* BN (P-6m2): hybrid DFT (HSE06) (remark: doubtful: it includes the strain energy of another functional's geometry) ΔE_f -1.32 eV atom⁻¹; vs experimental value: BN (hexagonal, P63/mmc): formation enthalpy -59.97 kcal/mol (298 K, fluorine combustion calorimetry)
* Zr₃O (R3̄c): DFT (PBEsol) ΔE_f -1.48 eV atom⁻¹
* Ca₂PdPtH₈ (C2/m): DFT (PBEsol) ΔE_f -0.46 eV atom⁻¹
* In₂Ga₂TeSeS₂ (Cm): PBEsol+D3(BJ) ΔE_f -0.52 eV atom⁻¹
* Sb₂S₂Se (R3̄m): vdW-DF-cx ΔE_f -0.34 eV atom⁻¹
* trigonal Ge₂Bi₂Te₅: DFT (r2SCAN) (remark: doubtful: it includes the strain energy of another functional's geometry) ΔE_f -0.14 eV atom⁻¹; vs experimental value: formation enthalpy -210 kJ/mol, or -0.2418 eV/atom (powder, 298 K, EMF of concentration cells)
* Ni₂Si (P6̄2m): DFT (r2SCAN) ΔE_f -0.53 eV atom⁻¹; vs experimental value: Ni2Si (anti-PbCl2 type, low-temperature form, Pnma): formation enthalpy -132 kJ/mol (298 K)
* FeCo (Amm2): DFT (PBEsol) (remark: doubtful) ΔE_f 0.06 eV atom⁻¹
* Sc₃CoAl₃Ge₂ (P6̄2m): WC ΔE_f -0.79 eV atom⁻¹
* H5NBr2 (Imm2): RPA@r2SCAN ΔE_f -0.47 eV atom⁻¹
* KNa₂Hg₃SbP (R3m): DFT (r2SCAN) ΔE_f -0.10 eV atom⁻¹
* Ga₃AlN₃P (P3m1): SG4 ΔE_f -0.39 eV atom⁻¹
* Pt2Ge (P63/mmc): RPA@r2SCAN ΔE_f -0.21 eV atom⁻¹
* Lu₂OSeF₂ (R3̄m): r2SCAN+rVV10 ΔE_f -3.66 eV atom⁻¹
* Bi₃SbTe₆ (Pm): DFT-LDA ΔE_f -0.19 eV atom⁻¹
* InAl₄Sb₅ (I4̄): DFT (r2SCAN) ΔE_f -0.25 eV atom⁻¹